At the SevenNet-0 (machine-learned potential) level, La3Fe2Sb3O14 (R-3m) shows an arithmetic mean of the Voigt and Reuss shear moduli of 61.82 GPa, a Hill-averaged Young's modulus of 162.1 GPa, a C11 of 222.9 GPa, a C12 of 96.15 GPa, a C13 of 101.6 GPa and a C33 of 245.8 GPa.
According to SG4, a neutral indium-on-gallium antisite (site 1 of 2) in ordered In0.125Ga0.75Al0.125N (P-4m2) (32-atom simulation cell, with respect to the elemental phases) has a defect formation energy of 1.5 eV.
According to DFT-PBEsol, L11 CuPt has a DOS near E_F (about ±0.4 eV) of 0.544 states/eV per atom.
According to mBEEF, a thin (001)-oriented layer of BaIn6Ir4 (~10 Å thick, indexed on the ordered crystal's axes, outermost In replaced by Mg) has a vacuum work function of 3.3 eV.
At the DFT (LDA) level, the (100) surface plane of chromium diarsenide (C2/m) (7.6 Å thin film) shows a computed band gap of 0.0 eV.
At the DFT-HSE06 level, the (101) surface plane of InRu4Sc5 (P4/mmm) (12.6 Å thin film) shows a DOS near E_F (about ±0.2 eV) of 0.469 states/eV per atom.
At the HISS level, the (10-10) surface plane of Nb5Ta4 (P-3m1) (16.1 Å thin film) shows a DOS near E_F (about ±0.2 eV) of 1.059 states/eV per atom.
According to HSE06+D3(BJ), tin at the silicon position in silicon disulfide (P2_1/c) (1 in every 12 substituted) has a computed widest band gap in the vicinity of the Fermi level of 3.771 eV and a computed occupied-unoccupied gap of 3.771 eV.
At the DFT-HSE06 level, arsenic at the copper position in chalcopyrite BCuS2 (10% As doping) shows a computed widest band gap in the vicinity of the Fermi level of 1.640 eV and a computed occupied-unoccupied gap of 1.640 eV. When undoped BCuS2 (I-42d) is measured, the band gap is 3.61 eV (powder, UV-Vis diffuse reflectance).
According to DFT-PBEsol, Cl6CsFrTe (F-43m) has an orientationally averaged electronic relative permittivity ε_r,∞ of 3.406, a long-wavelength index of refraction (isotropic average) of 1.845 and a birefringence (n_e − n_o) of 0.000.
According to DFT-PBEsol, the (001) surface plane of Fe2Ni6Pd (C2/m) (21.4 Å thin film) has a DOS near E_F (about ±0.2 eV) of 1.157 states/eV per atom, a spin polarisation near the Fermi level of -72.45 % and a highest spin moment of any atom of 2.857 μ_B.
At the DFT-r2SCAN level, the (11-20) surface plane of C2GaGeV4 (P-6m2) (7.3 Å thin film) shows a DOS near E_F (about ±0.2 eV) of 0.748 states/eV per atom.